Calculated properties

When Ba3SiO5 (space group I4/mcm, No. 140) is calculated with HSE03, the calculated band gap is 4.76 eV.

We ran PBEsol+DMFT on Cs2KMoF6 (space group Fm-3m, No. 225) and found that its calculated band gap is 2.95 eV.

When YFe2SiP (space group I4mm) is calculated with DFT-PBEsol, the calculated band gap is 0.00 eV.

We ran DFT-HSE06 on Sr2YAgSe4 (space group P2/m) (at 4 GPa) and found that its calculated band gap is 1.43 eV.

We ran DFT-HSE06 on Be4MgSe4Te (space group Imm2, No. 44) and found that its calculated band gap is 2.04 eV.

When ordered Mg0.5Zn0.5S0.75Se0.25 (space group Pm, No. 6) (-1.6% uniaxial strain along [010]) is calculated with DFT-HSE06, the calculated band gap is 3.33 eV.

When InGa5B2Sb8 (space group R3m) (-3% uniaxial strain along [11-20]) is calculated with TM, the calculated band gap is 0.00 eV.

Experiment gives AgCNS (C2/c) a band gap of 3.4 eV (powder, nanostructure, diffuse reflectance). When AgCNS (space group R3m, No. 160) (+1.5% uniaxial strain along [1-100]) is calculated with DSH, the calculated band gap is 4.87 eV.

When L12 VIr3 (+3% uniaxial strain along [001]) is calculated with DFT-HSE06, the calculated band gap is 0.00 eV.

Experimentally, Mg0.5Zn0.5O (alloy) has a band gap of 4.5 eV (film, metastable solid solution). We ran DFT-HSE06 on ordered Mg0.5Zn0.5O (space group P4/mmm, No. 123) and found that its calculated band gap is 3.33 eV.

We ran DFT (LDA) on Bi2S2Se (space group Immm, No. 71) and found that its calculated band gap is 0.68 eV.

As measured, GaP (F-43m) has a band gap of 2.24 eV (p-type). When GaP (space group P42/mnm, No. 136) is calculated with DFT-HSE06, the calculated band gap is 1.88 eV.

When Y2InCu3 (space group P4mm) is calculated with LAK, the calculated band gap is 0.00 eV.

When Zr3Ta6BC2 (space group C2/m, No. 12) is calculated with DFT-HSE06, the calculated band gap is 0.00 eV.

We ran GW (G0W0@PBE) on Ga3P2As (space group P3m1, No. 156) and found that its calculated band gap is 1.80 eV.

We ran HISS+SOC on Mg2ZnBi2 (space group P3m1) and found that its calculated band gap is 0.00 eV.